DFT results

| Compound | Space group | System | Theory | Remark | Result | measured |
|---|---|---|---|---|---|---|
| Mn3Fe3Ge2 | P-6m2 | -4.5% uniaxial strain along [0001] | PBEsol | - | average lateral strain 1.533 % | - |
| AlInO3 | R3m | biaxial ε∥ = -3%, (11-20) plane | HSE06@PBE | - | computed electronic band gap 4.0 eV | - |
| ordered InSb0.8As0.2 | R3m | +1.5% axial strain in the [0001] direction | PBEsol | - | atomic volume 34 Å³ per atom | - |
| A15 GaMo3 | - | biaxial ε∥ = +0.75%, (001) plane | MACE-MPA-0 (machine-learned potential) | - | strain-induced change in total energy 2.558 meV/atom; half-trace of the in-plane stress tensor (compression negative) 3.495 GPa | - |
| HfGeSi2O8 | Imm2 | at 10 GPa | PBEsol | - | longest Hf–X distance (X = first-shell neighbor) 2.028 Å; relative volume change -3.708 % | - |
| TlLiGe | P63mc | - | PBE | - | N(E) within ~0.2 eV of EF 0.178 states/eV per atom | - |
| PtCuNi | F-43m | - | PET-OMat-S (machine-learned potential) | - | B0 149 GPa | - |
| Ba2CeMoS6 | P4/mmm | - | PBEsol | doubtful | magnetic moment per atom 0.1 μB/atom | - |
| layered LiTiO2 | R-3m | - | PBEsol | doubtful | mean magnitude of the group velocity on the Fermi surface 4.611 10⁵ m/s | - |
| cubic lead(II) titanate | Pm-3m | optimized from Pm-3m input geometry | PBE | - | atomic volume 12 Å³ per atom | PbTiO3 (P4mm): volume 12.67 Å³/atom (158 K, diffraction) |
| Hf2ZrSe4Te2 | P3m1 | - | rev-vdW-DF2 | - | atomic volume 26 Å³ per atom | - |
| Ni9Pt2Fe | P4/mmm | biaxial ε∥ = +3%, (110) plane | CHGNet 0.3.0 (machine-learned potential) | - | strain-induced change in total energy 14.51 meV/atom; half-trace of the in-plane stress tensor (compression negative) 6.622 GPa | - |
| cubic BAs | F-43m | +0.5% biaxial strain in the (001) plane | PBE | without LO-TO splitting | highest optical phonon frequency at Γ 674 cm-1 | unstrained BAs (zinc blende, F-43m): highest zone-centre phonon 698 cm⁻¹ (single crystal, 294 K, Raman spectroscopy) |
| BaSrTi2O6 (BST 50/50) | Cm | biaxial ε∥ = +1.6%, (010) plane | PBEsol | doubtful | harmonic mean of the directional hole effective masses 1.221 m_0 | - |
| BaSrHfTiO6 | F-43m | - | PBE | - | G_VRH 97.52 GPa; VRH-averaged elastic modulus E 243.6 GPa; C11 302.1 GPa; C12 91.70 GPa; C44 92.71 GPa | - |
| Y6AlC2Pb | P4/mmm | -1% biaxial strain in the (001) plane | WC | - | D(EF) 0.313 states/eV per atom; strain-induced change in total energy 3.269 meV/atom; half-trace of the in-plane stress tensor (compression negative) -2.228 GPa | - |
| Ni2PdPtFe2 | P2/m | - | PBE | - | lattice parameter a 4.627 Å; length of lattice vector b 2.668 Å; length of lattice vector c 6.331 Å; density 11.27 g cm⁻³; average nearest-neighbor distance ⟨dNN⟩ 2.529 Å; lattice parameter β (conventional cell) 90.50 ° | - |
| D022 tantalum trialuminide | - | at 16 GPa | PBEsol | - | bulk resistivity × MFP, c direction 44.60 10⁻¹⁶ Ω m² | - |
| ordered Si0.5Ge2.5P4 | Pm | - | PBE | doubtful: it includes the strain energy of another functional's geometry | ΔHf 0.2 eV per atom | - |
| Ti4SiGe3 | Cm | - | PBEsol | - | ΔHf -0.5 eV per atom | - |
| Cu2Se (dicopper selenide) | R-3m | lattice fixed to that of Cu2S | GW (G₀W₀@PBE) | - | computed electronic band gap 0.2 eV | unstrained Cu2Se (phase not stated): band gap 1.4 eV |
| ordered Ta0.6Nb0.4C | C2/m | biaxial ε∥ = -1.2%, (010) plane | AM05 | - | N(E) within ~0.2 eV of EF 0.319 states/eV per atom | - |
| Co3Au3PdZn | P4mm | - | MACE-MPA-0 (machine-learned potential) | - | C44 76.60 GPa | - |
| InSbNi2O6 | R3 | - | PBEsol | doubtful: the gap is so narrow that the bands may be crossed or inverted | computed lowest direct bandgap 0.223 eV | - |
| rhombohedral barium metatitanate | R3m | biaxial ε∥ = -1%, (0001) plane | PBEsol | - | computed electronic band gap 2.2 eV | unstrained BaTiO3 (perovskite, P4mm): band gap 3.3 eV (approximate) |
| ScIn3Cu4O8 | P2/m | - | MACE-MPA-0 (machine-learned potential) | - | B0 112 GPa | - |
| InAlAsBi | Pm | - | revPBE+D3(BJ) | - | atomic volume 29 Å³ per atom | - |
| Cd3MgS2Se2 | P3m1 | - | PBEsol | without LO-TO splitting | highest optical phonon frequency at Γ 353 cm-1 | - |
| ScInN2 | C2/m | +2.25% shear strain between [001] and [010] | HSEsol | - | computed electronic band gap 2.5 eV | - |
| ordered Sn0.4Si0.1Ge0.5 | R3m | - | PBEsol | - | N(E) within ~0.2 eV of EF 0.111 states/eV per atom | - |
| GeSi2N4 | P21/m | +1% axial strain in the [010] direction | HSE06@PBE | - | computed lowest direct bandgap 5.341 eV | - |
| orthorhombic Ag2SO4 | Fddd | - | r2SCAN | - | longest S–X distance (X = first-shell neighbor) 1.484 Å | - |